At the EAM (force field) level, CoNi (space group R-3m, no. 166) shows an energy relative to the P4/nmm structure of 138.9 meV/atom. According to SG4, CsRbHg4As2 (space group Pmm2, no. 25) has a volume of 32.1 Å³ per atom. At the DFT-PBEsol level, RhGa2O6 (space group Pnnm) shows a volume of 10.6 Å³ per atom. At the r2SCAN+rVV10 level, Sr3Mg2Ag2As4 (space group P-3m1) shows a formation energy of -1.03 eV per atom. According to DFT-PBEsol, Cu2ZnPbS4 (space group P-42m, no. 111) has a volume of 20.2 Å³ per atom. According to rVV10, C10H2I2O2S2 (space group P21/c) (at 4.5 GPa) (remark: without LO-TO splitting) has a highest zone-center phonon of 3146 cm⁻¹. At the DFT-PBEsol level, Cd5ZnSe4Te2 (space group P3m1, no. 156) (remark: without LO-TO splitting) shows a highest zone-center phonon of 216 cm⁻¹. At the optB88-vdW level, Bi3Sb2Se (space group Immm, no. 71) shows a volume of 32.7 Å³ per atom. According to rev-vdW-DF2, CO2 (space group Pnma) (at 1.5 GPa) has an electron effective mass of 0.85 electron masses. At the WC level, Al2SnTe (space group I-42d, no. 122) shows a volume of 30.4 Å³ per atom. According to PET-OMat-S (machine-learned potential), Ni6AgAuZn4 (space group I4/mmm, no. 139) has a bulk modulus of 148 GPa. According to rev-vdW-DF2, TaOI3 (space group C2/m, no. 12) (remark: doubtful) has a hole mass (harmonic mean over directions) of 0.866 m_e. According to DFT-r2SCAN, CuCNO (space group P6_3mc, no. 186) (remark: doubtful) has a hole mass (harmonic mean over directions) of 2.135 m_e. At the DFT (LDA) level, ScMnGa (space group P4/nmm, no. 129) shows a lowest optical phonon at the zone centre (negative if imaginary) of 93.05 cm⁻¹. At the evGW0@r2SCAN level, Bi2Si2O7 (space group C2/m, no. 12) (+1% biaxial strain in the (001) plane) shows a calculated smallest direct gap of 3.957 eV. According to non-SCC DFTB (tight binding), α-cristobalite SiO2 (space group P41212) (+1.5% shear strain between [001] and [110]) has an energy relative to the unstrained cell of 0.673 meV/atom and a shear stress of 1.065 GPa. According to PBEsol+DMFT, Mn3S2Te (space group P6_3mc, no. 186) has a largest lasting moment of a d shell in the paramagnet of 4.829 μB and a largest instantaneous moment of a d shell of 4.846 μB. At the DFT-PBEsol level, WMoO5 (space group Pmma, no. 51) shows a volume of 11.9 Å³ per atom. According to LAK, SnC2N2Se2 (space group P-1) has a hole mass (harmonic mean over directions) of 0.652 m_e. At the PET-OMat-S (machine-learned potential) level, NbPSe (space group P4/nmm) shows a formation energy of -0.61 eV per atom. Experimentally, Cr5S6 (P-31c) has a saturation moment per atom of 0.05 μB (ordered NiAs type, maximum value, in ferrimagnetic state above 158 K). According to OFR2, trigonal Cr5S6 (remark: not the ground state) has a magnetic moment of 1.59 μB per atom. At the DFT-HSE06 level, TlRbLi2TeSe (space group Pm) (-1.5% biaxial strain in the (001) plane) shows a calculated smallest direct gap of 2.166 eV. In the lab, unstrained BaZrN2 (P4/nmm) shows a smallest direct gap of 1.99 eV (298 K, diffuse reflectance). According to DFT-r2SCAN, BaZrN2 (space group P4/nmm) (+1.5% uniaxial strain along [001]) has a calculated smallest direct gap of 1.490 eV. According to DFT-PBEsol, USbTe (space group P4/nmm) has a formation energy of -0.46 eV per atom.